* K2AgCuF6 [P4/mmm]: r2SCAN (remark: the magnetic order is undecided) maximum magnetic moment on an individual atom 0.87 Bohr magnetons, volume magnetization μ0M 0.00 T, Fermi-level spin polarization magnitude 0.0 %, lowest energy among non-FM spin configurations, referenced to FM -1 meV per magnetic atom
* Li2NiO2F [C2/m]: r²SCAN+U maximum magnetic moment on an individual atom 0.97 Bohr magnetons, volume magnetization μ0M 0.00 T, lowest energy among non-FM spin configurations, referenced to FM -6 meV per magnetic atom
* Mn5O9 [C2/m]: r²SCAN+U (remark: the magnetic order is undecided) maximum magnetic moment on an individual atom 3.30 Bohr magnetons, volume magnetization μ0M 0.90 T, Fermi-level spin polarization magnitude 100 %, lowest energy among non-FM spin configurations, referenced to FM -5 meV per magnetic atom
* CrTcO4 [I41md]: r²SCAN+U (remark: the magnetic order is undecided) maximum magnetic moment on an individual atom 2.30 Bohr magnetons, volume magnetization μ0M 0.19 T, Fermi-level spin polarization magnitude 99 %, lowest energy among non-FM spin configurations, referenced to FM -10 meV per magnetic atom
* FeVMoO7 [P-1]: PBE maximum magnetic moment on an individual atom 3.70 Bohr magnetons, volume magnetization μ0M 0.00 T, lowest energy among non-FM spin configurations, referenced to FM -34 meV per magnetic atom [measured: ordered moment = 4 μB (for Fe, at 4 K, by neutron diffraction)]
* YCo [P63/mmc]: r2SCAN maximum magnetic moment on an individual atom 1.62 Bohr magnetons, volume magnetization μ0M 0.00 T, Fermi-level spin polarization magnitude 0.0 %, lowest energy among non-FM spin configurations, referenced to FM -23 meV per magnetic atom [measured: YCo (amorphous): saturation moment per atom = 0.3 μB (film, 4.2 K)]
* MnTiO4 [I41md]: PBE maximum magnetic moment on an individual atom 2.30 Bohr magnetons, volume magnetization μ0M 0.00 T, lowest energy among non-FM spin configurations, referenced to FM -25 meV per magnetic atom
* Li5Mn3O8 [P1]: r²SCAN+U (remark: the magnetic order is undecided) maximum magnetic moment on an individual atom 3.26 Bohr magnetons, volume magnetization μ0M 0.87 T, lowest energy among non-FM spin configurations, referenced to FM 0.0 meV per magnetic atom
* WF3 [R-3c]: HSE06 maximum magnetic moment on an individual atom 1.46 Bohr magnetons, volume magnetization μ0M 0.00 T, lowest energy among non-FM spin configurations, referenced to FM -71 meV per magnetic atom
* Y2CuTiO6 [P21/c]: r²SCAN+U maximum magnetic moment on an individual atom 0.55 Bohr magnetons, volume magnetization μ0M 0.00 T, lowest energy among non-FM spin configurations, referenced to FM -115 meV per magnetic atom
* Mo2(NH3)3Cl6 [Cm]: r²SCAN+rVV10 maximum magnetic moment on an individual atom 1.52 Bohr magnetons, volume magnetization μ0M 0.00 T, lowest energy among non-FM spin configurations, referenced to FM -136 meV per magnetic atom
* BaMnRuP2 [Cmme]: r2SCAN maximum magnetic moment on an individual atom 3.31 Bohr magnetons, volume magnetization μ0M 0.00 T, Fermi-level spin polarization magnitude 0.0 %, lowest energy among non-FM spin configurations, referenced to FM -102 meV per magnetic atom